Simulation summary

We ran hybrid DFT (HSE06) on monoclinic CoSiZn [P2_1/m] (remark: without LO-TO splitting) and found that its highest zone-center phonon frequency is 453 cm⁻¹.
Experiment gives Bi2Se2Te (R-3m) a highest zone-centre phonon of 159 cm⁻¹ (rhombohedral tetradymite-type, 300 K, polarised micro-Raman). We ran rev-vdW-DF2 on skippenite (Bi2Se2Te) [R-3m] (remark: without LO-TO splitting) and found that its highest zone-center phonon frequency is 163 cm⁻¹.
We ran DFT-PBEsol on orthorhombic Al3AsBi3In [Amm2] (remark: without LO-TO splitting) and found that its highest zone-center phonon frequency is 317 cm⁻¹.
We ran DFT (LDA) on Pb2Sb2STe4 [R3m] (remark: without LO-TO splitting) and found that its highest zone-center phonon frequency is 202 cm⁻¹.
When tetragonal AsCa4P2Rb [P4/mmm] is calculated with DFT (LDA) (remark: without LO-TO splitting), the highest zone-center phonon frequency is 291 cm⁻¹.
Experimentally, unstrained GeO2 (rutile-type, P42/mnm) has a highest zone-centre phonon of 873 cm⁻¹ (300 K, micro-Raman spectroscopy). We ran DFT-PBEsol on alpha-cristobalite GeO2 [P41212] (-1.5% biaxial strain in the (100) plane, other dimensions held) (remark: without LO-TO splitting) and found that its highest zone-center phonon frequency is 908 cm⁻¹.
We ran DFT-PBEsol on hexagonal Ag2CdPt [P-6m2] (remark: without LO-TO splitting) and found that its highest zone-center phonon frequency is 180 cm⁻¹.
We ran DFT-PBEsol on orthorhombic AlIn2Sb3 [C222_1] (remark: without LO-TO splitting) and found that its highest zone-center phonon frequency is 303 cm⁻¹.
When Na4H2O2BrCl [Pm] (-1% uniaxial strain along [010]) is calculated with PET-OMat-S (machine-learned potential) (remark: without LO-TO splitting), the highest zone-center phonon frequency is 3682 cm⁻¹.
We ran r2SCAN+rVV10 on trigonal S2Te2VW [P3m1] (on the lattice of NbWS2Te2) (remark: without LO-TO splitting) and found that its highest zone-center phonon frequency is 379 cm⁻¹.
We ran DFT-PBEsol on orthorhombic AlCuMg [Imma] (remark: without LO-TO splitting) and found that its highest zone-center phonon frequency is 438 cm⁻¹.
When rhombohedral Cd4HgS3Te2 [R3m] is calculated with PET-OMat-S (machine-learned potential) (remark: without LO-TO splitting), the highest zone-center phonon frequency is 270 cm⁻¹.
When orthorhombic scandium monogermanide [Cmcm] is calculated with hybrid DFT (HSE06) (remark: without LO-TO splitting), the highest zone-center phonon frequency is 271 cm⁻¹.
When rhombohedral zinc silicon arsenide [R3m] is calculated with DFT (LDA) (remark: without LO-TO splitting), the highest zone-center phonon frequency is 437 cm⁻¹.
We ran MACE-MPA-0 (machine-learned potential) on WC-type niobium nitride [P-6m2] (remark: without LO-TO splitting) and found that its highest zone-center phonon frequency is 547 cm⁻¹.
When HgS (F-43m) is measured, the highest zone-centre phonon is 177 cm⁻¹ (film, optical spectra). We ran optPBE-vdW on β-mercury sulfide [F-43m] (remark: without LO-TO splitting) and found that its highest zone-center phonon frequency is 150 cm⁻¹.